{"compound": "Ge1 O1 Si3", "space_group": "P3, no. 143", "method": "hybrid DFT (HSE06)", "computed bandgap energy [eV]": 1.20}
{"compound": "As4 I1 O12 Rb3 Ta2", "space_group": "R-3, no. 148", "method": "DFT (r2SCAN)", "computed bandgap energy [eV]": 3.48}
{"compound": "Mg2ZrO4", "space_group": "C2/m", "method": "hybrid DFT (HSE06)", "computed bandgap energy [eV]": 5.57}
{"compound": "LaIr3", "space_group": "P63/mmc", "method": "r²SCAN+rVV10", "computed bandgap energy [eV]": 0.00, "expt.": "LaIr3 (R-3m): band gap = 0 eV (a metal, no gap)"}
{"compound": "Bi1 Mg1 O6 Ta1", "space_group": "P-421m, no. 113", "method": "DFT (r2SCAN)", "computed bandgap energy [eV]": 1.09}
{"compound": "Al2 O5 Sr2", "space_group": "Ima2, no. 46", "method": "hybrid DFT (HSE06)", "computed bandgap energy [eV]": 4.57}
{"compound": "Hg1 S2 Se2 W2", "space_group": "P63/mmc, no. 194", "method": "hybrid DFT (HSE06)", "computed bandgap energy [eV]": 0.74}
{"compound": "Ca1 Cs1 Ga1 Te3", "space_group": "Cmcm, no. 63", "method": "HSE06+D3", "computed bandgap energy [eV]": 1.41}